First-principles data

Q: What does MACE-MPA-0 (machine-learned potential) give for CdAuSc2Ge2 in Pmm2, No. 25?
A: The incompressibility is 85 GPa.

Q: What does PET-OMat-S (machine-learned potential) give for GeC7 in P-43m, No. 215?
A: The incompressibility is 310 GPa.

Q: What does DFT-PBEsol give for Al2AgCo in P4/mmm, No. 123?
A: The incompressibility is 138 GPa.

Q: What does PET-OMat-S (machine-learned potential) give for Cr4KCsAs4 in C2/m, No. 12?
A: The incompressibility is 48 GPa.

Task: estimate the PBE+D4 result for WZ indium phosphide.
Answer: incompressibility 65 GPa
When InP (F-43m) is measured, the bulk modulus is 71 GPa (from measured elastic constants).

Q: What does MACE-MPA-0 (machine-learned potential) give for Ga6AsSb5 in Cm, No. 8?
A: The incompressibility is 49 GPa.

Task: estimate the PET-OMat-S (machine-learned potential) result for In2Cu3Ag3 in Pmm2, No. 25.
Answer: incompressibility 87 GPa

Task: estimate the MACE-MPA-0 (machine-learned potential) result for TaLi7Se6 in R3, No. 146.
Answer: incompressibility 34 GPa